Simulation summary

| Crystal | Space group | Case | Theory | Remark | Result | observed |
|---|---|---|---|---|---|---|
| HfGe4SiN8 | R3m, no. 160 | - | DFT (PBEsol) | - | elastic Debye temperature 629.9 K | - |
| ordered W0.5Mo0.5Al5 | P312, no. 149 | +2% biaxial strain in the (10-10) plane | DFT (PBEsol) | - | density of states within about 0.4 eV of the Fermi level 0.206 states/eV per atom | - |
| Ca2TiSnO6 | P4mm, no. 99 | - | rVV10 | - | density 4.172 g/cm³; mean distance to the nearest neighbour 2.028 Å; lattice constant a 3.812 Å; lattice constant c 9.387 Å; mean distance from the Ca site to its 8 nearest neighbours 2.595 Å | - |
| Al3N2P | Amm2 | - | PBE+D3(BJ) | - | electron effective mass 0.19 m_e | - |
| HfVN2 | P-6m2, no. 187 | - | PET-OMAD-S (machine-learned potential) | - | lowest optical phonon at the zone centre (negative if imaginary) 168.8 cm⁻¹ | - |
| HfZrTiSiO8 | I-4m2, no. 119 | +2% biaxial strain in the (110) plane | revPBE | - | calculated band gap 3.57 eV | - |
| CsGeI2Br | Pmmm, no. 47 | - | DFT (PBEsol) | - | calculated smallest direct gap 1.698 eV | - |
| Li4Ti2PbSiO10 | P-4m2, no. 115 | - | DFT (PBEsol) | - | hole mass (harmonic mean over directions) 1.614 m_e | - |
| hexagonal GeO2 | - | +0.75% biaxial strain in the (11-20) plane | DFT (PBE) | - | strain normal to the (11-20) plane -0.561 % | - |
| AlBP2 | P-6m2 | - | r2SCAN+D3(BJ) | doubtful: it relaxed to a cell whose proportions differ from the given one's by over 8% | volume 20.9 Å³/atom | - |
| Ruddlesden-Popper Sr2SnO4 | I4/mmm, no. 139 | +1% biaxial strain in the (001) plane | DFT (PBE) | - | calculated band gap 2.82 eV | unstrained Sr2SnO4 (Cmce): optical gap = 4.6 eV (roughly, at an unstated temperature, by optical absorption) |
| HfTi2NiSi4 | Pm | at 15 GPa | DFT (PBEsol) | - | density of states at the Fermi level 0.448 states/eV per atom | - |
| Y8Fe5B12 | Imm2 | - | DFT (PBE) | - | volume 13.8 Å³/atom | - |
| La2TiFeO6 | P4/mmm | on the lattice of La2TiScO6 | DFT-LDA | - | magnetic moment 0.20 μB/atom | - |
| SnZnTe2 | P-6m2 | - | HSE06@PBE | - | calculated smallest direct gap 0.938 eV | - |
| Ba2LaAu3O7 | Pmmm, no. 47 | - | r2SCAN meta-GGA | - | density 8.704 g/cm³; mean distance to the nearest neighbour 2.226 Å; lattice constant a 4.015 Å; lattice constant b 4.227 Å; lattice constant c 12.55 Å; mean distance from the Au site to its first shell of neighbours 2.135 Å | - |
| Ag2In | Pmm2, no. 25 | - | PBE+D3 | - | volume 19.4 Å³/atom | - |
| LiNbO3 | C2/m, no. 12 | +1.6% uniaxial strain along [010], other dimensions held | DFT (PBEsol) | doubtful | electron effective mass 3.59 m_e | - |
| ZrSn2S3Se3 | - | two-dimensional crystal, on the lattice of TiSn2S3Se3 | r2SCAN meta-GGA | - | hole mass (harmonic mean over directions) 0.255 m_e | - |
| ordered In0.75Al0.25P | R3m, no. 160 | +2% biaxial strain in the (0001) plane | DFT (PBEsol) | without LO-TO splitting | highest zone-center phonon 424 cm-1 | - |
| Mn6GaSn | P-6m2, no. 187 | - | DFT (PBEsol) | - | lattice constant a 5.233 Å; lattice constant c 4.168 Å; density 8.704 g/cm³; mean distance to the nearest neighbour 2.472 Å; shortest distance from Ga to its first shell of neighbours 2.602 Å; longest distance from Ga to its first shell of neighbours 2.621 Å | - |
| Ga2STe2 | - | two-dimensional crystal | PBE+D3 | - | density of states within about 0.2 eV of the Fermi level 0.373 states/eV per atom | - |
| PbSnSSe | Pmm2, no. 25 | -4.5% uniaxial strain along [001] | DFT-LDA | - | energy relative to the unstrained cell 8.450 meV/atom; uniaxial stress, positive in tension -2.424 GPa | - |
| Mo2ReS3Se3 | - | two-dimensional crystal, +0.75% biaxial strain in its plane | LDA+SOC | doubtful | work function 4.47 eV | - |
| Pb2ZrTiO6 | P4/mmm | - | PBE+U | - | calculated smallest direct gap 2.149 eV | - |
| MoReTe4 | Cm | - | DFT-LDA | - | density of states within about 0.2 eV of the Fermi level 0.443 states/eV per atom | - |
| Mg2GaVP4 | I-4, no. 82 | -1% biaxial strain in the (100) plane | HSE06 hybrid DFT | - | calculated band gap 0.72 eV | - |
| Pd3Ni5 | Pm, no. 6 | - | DFT (PBEsol) | - | shortest distance from Pd to its first shell of neighbours 2.537 Å; longest distance from Pd to its first shell of neighbours 2.783 Å | - |
| Pb3Ti2SnO9 | Cm | -3% uniaxial strain along [001] | MACE-MPA-0 (machine-learned potential) | - | energy relative to the unstrained cell 3.546 meV/atom; uniaxial stress, positive in tension -2.669 GPa | - |
| yavapaiite-type BaGeP2O8 | C2/m | - | DFT (PBEsol) | doubtful | hole mass (harmonic mean over directions) 2.117 m_e | - |
| Pd2SeTe | - | sheet, on the lattice of Ni2SeTe | DFT (PBEsol) | - | mean distance to the nearest neighbour 2.499 Å; height between the outermost atoms 4.162 Å; mean distance from the Pd site to its 7 nearest neighbours 2.654 Å | - |
| ZrN | Fm-3m, no. 225 | on the lattice of TiN | r2SCAN meta-GGA | - | elastic constant C44 131.0 GPa; Poisson's ratio (Hill average) 0.327; longitudinal speed of sound in a polycrystal 10.38 km/s; transverse speed of sound in a polycrystal 5.269 km/s; elastic Debye temperature 829.4 K | unstrained ZrN (B1, Fm-3m): Debye temperature = 515 K (calorimetric, computed per mole of metal atoms, not per mole of all atoms, low-temperature specific heat) |